crystal; space group; case; theory; result; lab value
monoclinic ordered PbS0.1Se0.1Te0.8; C2/m; -; HSE06; calculated direct band gap 0.755 eV; -
trigonal ordered Ga0.5Al1.5BN3; P3m1; at 2.5 GPa; HSE06@PBE; calculated direct band gap 5.097 eV; -
Ga5Al3Te3Se5; P3m1; -; M06-SX; calculated direct band gap 1.435 eV; -
monoclinic O16SeSr2TeV4; C2/m; at 4.5 GPa; HSE06; calculated direct band gap 2.224 eV; -
rhombohedral ordered Sb2S0.5Se1.5Te; R3m; -3% biaxial strain in the (0001) plane, other dimensions held; HSE06+D3; "calculated direct band gap 0.590 eV; orientationally averaged effective hole mass (harmonic average) 0.394 m_0; E_strained − E_unstrained 18.77 meV per atom; direction-averaged in-plane stress σ_ip (positive for tension) -3.740 GPa"; -
orthorhombic ordered MgSb0.5As1.5; Cmc2_1; at 1.5 GPa; M08-HX; calculated direct band gap 3.595 eV; -
tetragonal thallium sodium lanthanum fluoride (Tl2NaLaF6); I4/m; -; PBEsol; calculated direct band gap 3.923 eV; -
monoclinic C5H5NO3S; P2_1/c; at 6 GPa; DD-RSH-CAM; calculated direct band gap 5.398 eV; -
triclinic Ag2CuO4P; P1; +0.8% uniaxial strain along [001]; HSE06; "calculated direct band gap 2.237 eV; orientationally averaged effective hole mass (harmonic average) 2.483 m_0"; -
CsKAu2Cl8; C2; +4.5% shear strain between [010] and [001]; r2SCAN; calculated direct band gap 2.159 eV; -
cubic lead titanium oxide; -; -; r2SCAN+rVV10; calculated direct band gap 1.944 eV; -
monoclinic lanthanum yttrium indium selenide (La2YIn3Se6); C2/m; -; HSE06; "calculated direct band gap 1.880 eV; orientationally averaged effective hole mass (harmonic average) 0.248 m_0"; -
cubic strontium hafnium oxide; -; started as Pm-3m; GW (G₀W₀@PBE); calculated direct band gap 5.867 eV; SrHfO3 (Pnma): band gap 6.1 eV (film, spectroscopic ellipsometry)
tetragonal ordered Sn0.125Ge0.125Si0.75; I-4; +2.4% biaxial strain in the (100) plane, other dimensions held; CAM-B3LYP; calculated direct band gap 3.641 eV; -
Pb2Cd3SeTe4; Cm; -; M06-SX; calculated direct band gap 1.942 eV; -
tetragonal F2I4PbTl2; I4/mmm; -; r2SCANh; calculated direct band gap 1.169 eV; -
Fe4Si3Ge3; C222; +1.5% uniaxial strain along [001]; LDA; calculated direct band gap 0.175 eV; -
monoclinic C8H6Se2; P2_1/c; on the lattice of C8H6S2; TPSSh; calculated direct band gap 3.010 eV; -
monoclinic C6H7NO3; P2_1/m; -; rVV10; calculated direct band gap 3.235 eV; -
SrBi2O6; P-31m; +2% uniaxial strain along [11-20]; MS1; calculated direct band gap 1.660 eV; -
C4H9NO2S; P-1; -; GW (G₀W₀@PBEsol); calculated direct band gap 7.625 eV; -
trigonal potassium iridium telluride (KIrTe2); P-3m1; -; HSE06; "calculated direct band gap 1.855 eV; G_VRH 30.24 GPa; Young's modulus (Voigt–Reuss–Hill average) 75.75 GPa; elastic constant C11 121.1 GPa; elastic constant C12 37.90 GPa; elastic constant C13 26.33 GPa"; -
rhombohedral strontium lanthanum titanium oxide (SrLa2TiO6); R-3; on the lattice of SrLa2SnO6; HSE06; "calculated direct band gap 4.761 eV; G_VRH 50.13 GPa; Young's modulus (Voigt–Reuss–Hill average) 123.8 GPa; elastic constant C11 178.3 GPa; elastic constant C12 59.15 GPa; elastic constant C13 18.34 GPa"; -
rhombohedral YOF; R-3m; -; DD-r2SCANH; calculated direct band gap 7.993 eV; band gap 7.2 eV (powder)
trigonal ordered Sn2PbS0.5Te2.5; P3m1; +1.5% uniaxial strain along [11-20]; MS2; calculated direct band gap 0.231 eV; -
monoclinic ordered BCl0.5Br2.5; Pm; at 4 GPa; MGGAC; calculated direct band gap 4.539 eV; -
trigonal barium strontium niobium oxide (Ba3SrNb2O9); P-3m1; +2.25% shear strain between [0001] and [11-20]; mBJ; calculated direct band gap 3.833 eV; -
monoclinic AsB4P2Sb; Pm; -; M06-2X; calculated direct band gap 3.472 eV; -
tetragonal strontium magnesium titanium nitride (SrMgTi2N4); P4mm; -; HSE12s; calculated direct band gap 2.161 eV; -
Ag2SbInTe4; C2; -; HSE06; calculated direct band gap 1.471 eV; -
hexagonal HfSSe; P6_3mc; -0.75% uniaxial strain along [1-100]; HSE06; calculated direct band gap 2.354 eV; -
Rb2ZrI3Br3; R-3m; at 3 GPa; DD-r2SCANH; calculated direct band gap 3.169 eV; -